Formula & Symmetry & Method & Result & expt. \\
\hline
2H-tungsten disulfide & - & r2SCAN+rVV10 & V/N 20 A^3/atom & volume 17.68 Å³/atom (diffraction) \\
Gd3O4I & I-4m2 & BEEF-vdW & ρ 6.57 g/cm3 & - \\